GdNi3 (R-3m): calculated and measured properties

Net moment: calculated: PBE 1.695 μB/atom; r2SCAN 1.635 μB/atom | lab: 1.64 μB/atom (roughly)
Volume: calculated: PBE 14.65 Å³/atom; r2SCAN 14.26 Å³/atom | lab: 14.70 Å³/atom (diffraction)